Calculated properties

According to SCAN, NbMo [Cmmm] has a density of states within about 0.2 eV of the Fermi level of 0.600 states/eV per atom and a mean Fermi velocity of 7.890 10⁵ m/s.
According to GGA-PBEsol, Ir₂PtNiSi₄ [Pm, no. 6] has a density of states within about 0.2 eV of the Fermi level of 0.230 states/eV per atom.
According to SCAN, Ba₂MnNiO₆ [P4/mmm, no. 123] has a density of states within about 0.2 eV of the Fermi level of 0.699 states/eV per atom, a spin polarisation near the Fermi level of -67.79 % and a largest spin moment on one atom of 2.604 μB.
According to GGA-PBE, Co₂FeCd [P4/mmm, no. 123] has a density of states within about 0.2 eV of the Fermi level of 0.896 states/eV per atom, a mean Fermi velocity of 2.581 10⁵ m/s, a spin polarisation near the Fermi level of -53.98 % and a largest spin moment on one atom of 2.691 μB.
At the GGA-PBE level, CoAgZn₂ [P4/mmm, no. 123] (+0.5% (001) biaxial strain) (remark: doubtful) shows a density of states within about 0.2 eV of the Fermi level of 0.499 states/eV per atom.
At the GGA-PBE level, L10 iron platinum (+0.8% (001) biaxial strain) shows a density of states within about 0.2 eV of the Fermi level of 0.689 states/eV per atom, a mean Fermi velocity of 4.763 10⁵ m/s, a spin polarisation near the Fermi level of -44.11 %, a largest spin moment on one atom of 2.957 μB, an energy relative to the unstrained cell of 1.812 meV/atom and a mean in-plane stress, positive in tension of 2.195 GPa. Experimentally, FePt (P4/mmm) has an ordered moment of 2.8 μB (for Fe, by neutron diffraction, on a bulk sample).
At the LDA level, Ga₂AsBi [P4̄m2, no. 115] shows a density of states within about 0.2 eV of the Fermi level of 0.402 states/eV per atom and a mean Fermi velocity of 10.36 10⁵ m/s.
According to GGA-PBE, IrCoAl₂ [Fm3̄m, no. 225] (+2% [111] uniaxial strain, lateral dimensions fixed) has a density of states within about 0.2 eV of the Fermi level of 0.403 states/eV per atom and a mean Fermi velocity of 3.496 10⁵ m/s.
According to GGA-PBE, wurtzite manganese(II) telluride (at 3 GPa) (remark: doubtful) has a density of states within about 0.2 eV of the Fermi level of 0.386 states/eV per atom and a spin polarisation near the Fermi level of -46.31 %.
At the PBEsol+D3 level, Ca₂CuO₂Cl₂ (calcium copper oxychloride) [I4/mmm, no. 139] shows a density of states within about 0.2 eV of the Fermi level of 0.118 states/eV per atom.
According to GGA-PBE, In₂GaAs₂Sb [P3̄m1, no. 164] (-1.6% (0001) biaxial strain) has a density of states within about 0.2 eV of the Fermi level of 0.470 states/eV per atom and a mean in-plane stress, positive in tension of -1.114 GPa.
At the LDA level, hexagonal niobium diboride ([0001] axis strained uniaxially by +2%) shows a density of states within about 0.2 eV of the Fermi level of 0.350 states/eV per atom, a mean Fermi velocity of 8.196 10⁵ m/s, an energy relative to the unstrained cell of 4.070 meV/atom and a uniaxial stress, positive in tension of 6.992 GPa.
According to r²SCAN, AuGaOTe [R3m] (at 2 GPa) has a density of states within about 0.2 eV of the Fermi level of 0.233 states/eV per atom.
At the PW91 level, Co₃NiGeSi₃ [R3, no. 146] (in the Co₃PtGeSi₃ lattice) shows a density of states within about 0.2 eV of the Fermi level of 0.443 states/eV per atom.
At the GGA-PBE level, LuTiAl₂O₆ [P4/mmm, no. 123] shows a density of states within about 0.2 eV of the Fermi level of 0.305 states/eV per atom, a spin polarisation near the Fermi level of 100 % and a largest spin moment on one atom of 0.959 μB.
At the r²SCAN level, TaWNb [Amm2, no. 38] (in the TaWMo lattice) shows a density of states within about 0.2 eV of the Fermi level of 0.887 states/eV per atom.